Cd<sub>2</sub>ZnSSe<sub>2</sub> in Cmc2<sub>1</sub>, +2.4% uniaxial strain along [100], other dimensions held by DFT-PBEsol → electron band mass 0.08 m0
Ba<sub>3</sub>CoV<sub>2</sub>O<sub>9</sub> in P-3m1 by PET-OMat-S (machine-learned potential) → Voigt–Reuss–Hill shear modulus 68.29 GPa, Young's modulus E in the Hill approximation 173.8 GPa, elastic stiffness coefficient c<sub>11</sub> 242.2 GPa, elastic stiffness coefficient c<sub>12</sub> 79.98 GPa, elastic stiffness coefficient c<sub>13</sub> 60.27 GPa, elastic stiffness coefficient c<sub>33</sub> 261.6 GPa
NaSrHgBi in F-43m by DFT-HSE06 → volume 31 Å3/atom
MgAg<sub>2</sub>ZrSe<sub>4</sub> in I-4 by DFT-HSE06 → unit cell dimension a 6.096 angstrom, lattice parameter c 11.93 angstrom, mass per unit volume 4.846 g/cm3, mean nearest-neighbor separation 2.581 angstrom, shortest center-to-vertex distance in the Zr coordination polyhedron 2.540 angstrom, longest Zr–neighbour distance in the first coordination sphere 2.540 angstrom
Na<sub>2</sub>PbI<sub>4</sub> in Imma, Imma order with 62% unlike pairs by DFT-PBEsol → theoretical band-gap energy 1.3 eV
zircon LuVO<sub>4</sub>, +3% biaxial strain in the (001) plane, other dimensions held by DFT-PBEsol → theoretical direct gap E<sub>g</sub>,dir 2.880 eV [experiment: unstrained LuVO4 (I41/amd): band gap 3.8 eV (single crystal)]
Ga<sub>3</sub>BPAs<sub>2</sub>Sb in P1 by PET-OMAD-S (machine-learned potential) → enthalpy of formation -0.1 eV/atom
BaPdNiAl5 in Imm2 by DFT-PBEsol → DOS near E<sub>F</sub> (about ±0.2 eV) 0.337 states/eV per atom
YCd<sub>2</sub> in Cmcm by DFT-r2SCAN → mass per unit volume 7.237 g/cm3, mean nearest-neighbor separation 3.024 angstrom, unit cell dimension a 4.552 angstrom, unit-cell edge length b 12.84 angstrom, lattice parameter c 4.926 angstrom, average Cd-site bond length (12 nearest neighbors) 3.239 angstrom
AuSnCo<sub>6</sub>In<sub>4</sub> in P3m1 by DFT-r2SCAN → enthalpy of formation 0.2 eV/atom
ScTaFeGe2 in C2/m by AM05 (remark: doubtful: it includes the strain energy of another functional's geometry) → enthalpy of formation -0.5 eV/atom
Cr2ZnC in R-3m by DFT-HSE06 (remark: doubtful: it includes the strain energy of another functional's geometry) → enthalpy of formation 0.6 eV/atom
Cr2Br7Cl in Cm, on the lattice of Mo2Br7Cl by r2SCAN+rVV10 → magnetic moment per atom 0.4 μB/atom
Ca<sub>2</sub>TaIr<sub>4</sub>Si<sub>3</sub> in P-4m2 by DFT-HSE06 → elastic stiffness coefficient c<sub>33</sub> 255.3 GPa, elastic stiffness coefficient c<sub>44</sub> 66.92 GPa, polycrystalline Poisson's ratio ν (Hill average) 0.355, polycrystalline longitudinal sound velocity 4.675 km s⁻¹, shear sound speed (polycrystalline) 2.218 km s⁻¹, θ<sub>D</sub> from elastic constants 286.6 K
CsCl-type CsBr in Pm-3m, -0.8% biaxial strain in the (110) plane by GW (G0W0@r2SCAN) → theoretical band-gap energy 7.0 eV [experiment: unstrained CsBr (CsCl type, Pm-3m): band gap 7.3 eV (mostly low-temperature values)]
MnBSn in P21/m by DFT-HSE06 → volume 13 Å3/atom
V<sub>2</sub>C in I4/mcm by DFT-PBEsol → volume 10 Å3/atom [experiment: V2C (Pbcn): volume 10.99 Å³/atom (diffraction)]
Sc<sub>4</sub>CoAg<sub>2</sub>Ga in R-3m, on the lattice of Sc4CoCu2Ga by DFT-PBEsol → theoretical band-gap energy 0.0 eV
TaNbZn<sub>6</sub> in P4/mmm by DFT-HSE06 → volume 15 Å3/atom
Mo<sub>3</sub>S<sub>4</sub>Te<sub>2</sub> in P-3m1 by DFT-HSE06 (remark: doubtful: it includes the strain energy of another functional's geometry) → enthalpy of formation -0.4 eV/atom
NbSn<sub>3</sub>S<sub>5</sub>Se<sub>3</sub> in Cm by optB88-vdW → DOS near E<sub>F</sub> (about ±0.4 eV) 0.321 states/eV per atom
hexagonal Laves phase Mn2Co3Ge in P63/mmc, -1% biaxial strain in the (11-20) plane by DFT-r2SCAN → volume 13 Å3/atom
MnTe<sub>2</sub> in R-3m by r2SCAN+rVV10 → DOS near E<sub>F</sub> (about ±0.2 eV) 0.401 states/eV per atom, DOS spin polarization near E<sub>F</sub> 67.91 %, maximum spin magnetic moment on a single atom 3.535 μ_B [experiment: MnTe2 (pyrite, Pa-3): ordered moment 5 μB (for Mn)]
Hg<sub>3</sub>STe<sub>2</sub> in C2, C2 order with 48% unlike pairs by DFT-PBEsol → volume 28 Å3/atom
Cr<sub>3</sub>Ge in Fm-3m, +1% biaxial strain in the (111) plane by DFT (LDA) (remark: doubtful) → volume 12 Å3/atom
Al2S3 in I41md, on the lattice of Al2Se3 by mBJ+SOC → electron band mass 0.42 m0
MgScInSiO6 in R3, on the lattice of MgAlInSiO6 by DFT-PBEsol → theoretical direct gap E<sub>g</sub>,dir 3.818 eV
MnFe<sub>7</sub> in I4/mmm, +1.8% shear strain between [100] and [001] by DFT-PBEsol → mean nearest-neighbor separation 2.386 angstrom, shortest center-to-vertex distance in the Fe coordination polyhedron 2.383 angstrom, longest Fe–neighbour distance in the first coordination sphere 2.443 angstrom
K2NiF4-type Ca<sub>2</sub>GeO<sub>4</sub> in I4/mmm, +1.5% uniaxial strain along [110], other dimensions held by DFT-HSE06 → mean nearest-neighbor separation 1.994 angstrom, shortest center-to-vertex distance in the Ca coordination polyhedron 2.275 angstrom, longest Ca–neighbour distance in the first coordination sphere 2.686 angstrom
MgCdZn<sub>2</sub>O<sub>4</sub> in R3m, +2% uniaxial strain along [0001] by mBJ → theoretical direct gap E<sub>g</sub>,dir 1.891 eV
Ga2AlN3 in Cm, Cm order with 39% unlike pairs by DFT (LDA) → volume 11 Å3/atom
Fe<sub>2</sub>Co<sub>5</sub>Zn in I4/mmm by MACE-MPA-0 (machine-learned potential) → volume 12 Å3/atom